Computed values

CdZnSiO$_4$ [I2$_1$2$_1$2$_1$, No. 24], Al incorporated on the Si sublattice, site fraction 1/4 by TPSS (remark: doubtful) → total spin magnetic moment of the cell 1 μ_B
As$_2$Se$_3$ [C2/m, No. 12], 2D sheet, 1 ML by PBE0@PBE → calculated direct band gap 1.966 eV; vs experimental value: bulk As2Se3 (phase not stated): smallest direct gap = 2.0 eV (single crystal, 300 K, optical absorption)
yttrium aluminum tin germanide (Y$_2$AlSnGe$_2$), thin film exposing the (100) face, around 10 Å in thickness, indices relative to the ordered structure's axes, outermost Y exchanged for La by DFT-PBE (remark: doubtful) → mean density of states in a window of roughly ±0.2 eV centred on E$_F$ 0.508 states/eV per atom
ordered InSe$_{0.75}$S$_{0.25}$ [Cm, No. 8], 2D sheet, 1 ML by r2SCAN+D3(BJ) (remark: doubtful) → directional harmonic mean hole mass ⟨1/m$_h$*⟩⁻¹ 3.016 mₑ
zirconium tin sulfide (ZrSnS$_4$) [C2/m, No. 12], 2D sheet, 1 ML by PBE+D3(BJ) → ionization potential (IP) 6.54 eV
ordered Cd$_{0.5}$Hg$_{0.5}$S [R3m, No. 160], neutral Cd monovacancy, 28-site supercell by AM05 (remark: doubtful) → total spin magnetic moment of the cell 0.442 μ_B, largest atomic spin magnetic moment 0.041 μ_B
GaAl$_2$B$_3$N$_6$ [P3m1, No. 156] by HSE03 → calculated widest band gap in the vicinity of the Fermi level 4.678 eV, calculated highest occupied to lowest unoccupied eigenvalue gap 4.678 eV
ordered Ge$_{0.25}$Si$_{0.75}$ (100) [Pmn2$_1$, No. 31], H-passivated thin film, t = 3.9 Å by DFT-PBE → ionization potential (IP) 5.59 eV
Cd2SeTe [P-4m2], As substituting for Se, 1 in 8 by DFT-PBE (remark: doubtful) → total spin magnetic moment of the cell 0.302 μ_B, largest atomic spin magnetic moment 0.042 μ_B
orthorhombic NiSi (001) [Pnma, No. 62], 14.0-Å-thick slab by DFT-PBE → mean density of states in a window of roughly ±0.2 eV centred on E$_F$ 0.432 states/eV per atom
alpha-GaF$_3$ by DFT-PBE → cell parameter a 5.097 Å, unit cell dimension c 13.38 Å; vs experimental value: a = 5.012, c = 12.99 Å (293 K, diffraction)
Sb$_2$Se$_2$Te [R3m, No. 160], 2D sheet, 3-layer-thick film by PBE+D3(BJ) (remark: doubtful: the gap is so narrow that the bands may be crossed or inverted) → calculated direct band gap 0.134 eV